Calculated properties

When LiFeAs (P4/nmm) is measured, the Debye temperature is 310 K (single crystal, calorimetric, T^3 term of normal-state heat capacity in 9 T). At the DFT-r2SCAN level, tetragonal lithium iron arsenide [P4/nmm] shows a DOS-weighted average phonon frequency ω_av of 209 cm^-1, a Debye temperature from the mean phonon frequency of 400 K, a largest phonon band gap of 16 cm^-1, a vibrational energy at 0 K of 38.8 meV per atom and a specific heat c_v at 298 K of 0.495 J/g·K.

According to r²SCAN+rVV10, WMo3Te2S6 [P-6m2] has a DOS-weighted average phonon frequency ω_av of 252 cm^-1, a Debye temperature from the mean phonon frequency of 484 K, a largest phonon band gap of 13 cm^-1, a vibrational energy at 0 K of 46.9 meV per atom and a specific heat c_v at 298 K of 0.283 J/g·K.

At the DFT-r2SCAN level, CsTcO4 [Pnma] shows an average phonon frequency of the Cs atoms of 56 cm^-1, an average phonon frequency of the Tc atoms of 288 cm^-1 and an average phonon frequency of the O atoms of 417 cm^-1.

At the r²SCAN+rVV10 level, trigonal ordered CrSe₀.₅S₁.₅ [P3m1] shows an average phonon frequency of the Cr atoms of 271 cm^-1, an average phonon frequency of the Se atoms of 165 cm^-1 and an average phonon frequency of the S atoms of 278 cm^-1.

According to r²SCAN+rVV10, monoclinic AgCuSb₂Se₄ [C2] has a DOS-weighted average phonon frequency ω_av of 112 cm^-1, a Debye temperature from the mean phonon frequency of 214 K, a largest phonon band gap of 0 cm^-1, a vibrational energy at 0 K of 20.8 meV per atom and a specific heat c_v at 298 K of 0.265 J/g·K.

According to r²SCAN+U, spinel manganese gallium oxide has an average phonon frequency of the Mn atoms of 214 cm^-1, an average phonon frequency of the Ga atoms of 234 cm^-1 and an average phonon frequency of the O atoms of 463 cm^-1.

According to DFT-r2SCAN, B2 YIr has an average phonon frequency of the Y atoms of 162 cm^-1 and an average phonon frequency of the Ir atoms of 96 cm^-1.

At the r²SCAN+U level, K2MnF6 [Fm-3m] shows an average phonon frequency of the K atoms of 115 cm^-1, an average phonon frequency of the Mn atoms of 386 cm^-1 and an average phonon frequency of the F atoms of 302 cm^-1.

At the r²SCAN+rVV10 level, Ba2InBiO [P21/m] shows an average phonon frequency of the Ba atoms of 84 cm^-1, an average phonon frequency of the In atoms of 106 cm^-1, an average phonon frequency of the Bi atoms of 68 cm^-1 and an average phonon frequency of the O atoms of 300 cm^-1.

According to DFT-r2SCAN, β-mercury tetraborate has an average phonon frequency of the Hg atoms of 74 cm^-1, an average phonon frequency of the B atoms of 840 cm^-1 and an average phonon frequency of the O atoms of 600 cm^-1.

According to r²SCAN+rVV10, trigonal SrCa₂Se₃ [P3̄m1] has an average phonon frequency of the Sr atoms of 124 cm^-1, an average phonon frequency of the Ca atoms of 175 cm^-1 and an average phonon frequency of the Se atoms of 128 cm^-1.

According to DFT-r2SCAN, rhombohedral ordered In₁.₅Al₀.₅O₃ [R3̄] has an average phonon frequency of the In atoms of 179 cm^-1, an average phonon frequency of the Al atoms of 397 cm^-1 and an average phonon frequency of the O atoms of 452 cm^-1.